Within PBEsol, hexagonal WC is found to have a lattice constant a of 2.901 Å, a lattice constant c of 2.831 Å, a density of 15.76 g/cm³, a mean distance to the nearest neighbour of 2.193 Å, a shortest distance from W to its first shell of neighbours of 2.193 Å and a longest distance from W to its first shell of neighbours of 2.193 Å. Experimentally, WC (P-6m2) has a = 2.91 Å (hP2) and a density of 15.7 g/cm³ (α, hexagonal, 293 K).
HfSi3O8 in Pmm2 was studied in PBE, where its volume equals 9.3 Å³/atom.
NiLiO2 in Fddd was studied in PBEsol, where its magnetic moment equals 0.00 μB/atom.
Within PBEsol, GaScYN3 in Imm2 is found to have an electron effective mass of 0.34 m_e.
Within PW91, rutile MgF2 in P42/mnm is found to have an electron effective mass of 0.53 m_e.
Within r2SCAN, TiHfPb2O6 in Fm-3m (uniaxially strained by -2.4% along [110]) (remark: doubtful) is found to have an electron effective mass of 0.85 m_e.
SnGe3 in C2/m was studied in PBE, where its density of states within about 0.4 eV of the Fermi level equals 0.076 states/eV per atom and its energy relative to the P-4m2 order equals -4.185 meV/atom.
Zn4PtFeMn2 in Pmmm was studied in PBEsol, where its lattice constant a equals 2.704 Å, its lattice constant b equals 5.309 Å, its lattice constant c equals 7.288 Å, its density equals 9.879 g/cm³, its mean distance to the nearest neighbour equals 2.606 Å and its shortest distance from Pt to its first shell of neighbours equals 2.654 Å.
Within PBE+D3(BJ), AlBN2 in P-3m1 (pressure: 4.5 GPa) is found to have an electron effective mass of 0.58 m_e.
Nb3Se4 in P63/m was studied in PET-MAD-S 1.6 (machine-learned potential), where its elastic constant C44 equals 60.32 GPa, its Poisson's ratio (Hill average) equals 0.220, its longitudinal speed of sound in a polycrystal equals 4.595 km/s, its transverse speed of sound in a polycrystal equals 2.752 km/s and its elastic Debye temperature equals 323.1 K.
Within PBE+D3(BJ), rocksalt BaSe in Fm-3m is found to have a volume of 35.8 Å³/atom. In the lab, BaSe (Fm-3m) shows a volume of 35.94 Å³/atom (diffraction).
Within PET-MAD-S 1.6 (machine-learned potential), Re3NbS4Te4 in R3m is found to have a bulk modulus of 63 GPa.
AlRuLa2O6 in P4/mmm (pressure: 9 GPa) was studied in PBEsol, where its density of states within about 0.2 eV of the Fermi level equals 0.340 states/eV per atom, its spin polarisation near the Fermi level equals -2.97 % and its largest spin moment on one atom equals 0.070 μB.
Within PBEsol, NbTaLi2Se6 in P4/m (pressure: 6 GPa) is found to have a calculated band gap of 0.00 eV.
MgBaLi2P2O8 in P-3m1 was studied in LDA (remark: doubtful: it includes the strain energy of another functional's geometry), where its formation energy equals -2.83 eV/atom.
β-MoSi2 in P6222 was studied in PET-OMAD-S (machine-learned potential), where its elastic constant C44 equals 127.0 GPa, its Poisson's ratio (Hill average) equals 0.229, its longitudinal speed of sound in a polycrystal equals 7.716 km/s, its transverse speed of sound in a polycrystal equals 4.574 km/s and its elastic Debye temperature equals 637.9 K. When MoSi2 (I4/mmm) is measured, the Debye temperature is 684 K. When MoSi2 (tetragonal, I4/mmm) is measured, the Poisson's ratio is 0.165 (about 95% dense, 5.991 g/cc).
Within PW91, BiLi3 in P63/mmc is found to have a hole mass (harmonic mean over directions) of 0.234 m_e.
Within SCAN, fluorite-type Sn2Pt (remark: doubtful: it includes the strain energy of another functional's geometry) is found to have a formation energy of -0.52 eV/atom.
WS3 in Pm-3m (pressure: 4 GPa) was studied in PET-OMat-S (machine-learned potential), where its volume equals 24.7 Å³/atom.
Within PET-OMat-S (machine-learned potential), CrHf2N3 in P-3m1 (remark: not the ground state) is found to have a lowest optical phonon at the zone centre (negative if imaginary) of 98.18 cm⁻¹.
Within PBE, Cr2MgO4 in Cmc21 (uniaxially strained by +0.5% along [001]) is found to have a largest spin moment on one atom of 2.295 μB, an energy relative to the unstrained cell of 0.186 meV/atom and a uniaxial stress, positive in tension of 1.405 GPa. In experiments on unstrained Cr2MgO4 (I41/amd), the ordered moment is 1.94 μB (for Cr, neutron diffraction).
Within r2SCAN, AlGaMn4B4 in C2/m (+1.5% equibiaxial strain in (010)) is found to have a magnetic moment of 0.93 μB/atom.
Bi2EuO4Br in P4/mmm (+1.2% equibiaxial strain in (001)) was studied in PET-OMat-S (machine-learned potential), where its energy relative to the unstrained cell equals 3.138 meV/atom and its mean in-plane stress, positive in tension equals 2.233 GPa.
Within r2SCAN+D3(BJ), InGa5As6 in P3m1 (remark: doubtful: it includes the strain energy of another functional's geometry) is found to have a formation energy of -0.41 eV/atom.
α-Ge3N4 (pressure: 8 GPa) was studied in PBEsol, where its volume equals 11.9 Å³/atom.
Within rSCAN, PtNi in Pm-3m is found to have a density of states within about 0.2 eV of the Fermi level of 1.452 states/eV per atom and a mean Fermi velocity of 3.674 10⁵ m/s.
Within WC, NiRuTi2Si2 in P21/m is found to have a calculated band gap of 0.00 eV.
Within LDA, AgNO3 in R3c (uniaxially strained by +1% along [0001]) is found to have a calculated band gap of 1.44 eV.
HfGeO4 in Cmmm was studied in PBE, where its volume equals 11.5 Å³/atom. Experimentally, HfGeO4 (I41/a) has a volume of 10.34 Å³/atom (diffraction).
AlSc4N5 in R-3m was studied in MACE-MPA-0+D3(BJ) (machine-learned potential) (remark: without LO-TO splitting), where its highest zone-center phonon equals 688 cm-1.
Within r2SCAN, ZnMg3Te4 in Cmmm (uniaxially strained by -1.5% along [001]) is found to have a lattice constant a of 8.477 Å, a lattice constant b of 11.71 Å, a lattice constant c of 4.146 Å, a density of 5.236 g/cm³, a mean distance to the nearest neighbour of 2.832 Å and a shortest distance from Te to its first shell of neighbours of 2.700 Å.
Within MACE-MPA-0 (machine-learned potential), NiCo3Si8 in R-3m (-1% equibiaxial strain in (0001)) is found to have a volume of 12.9 Å³/atom.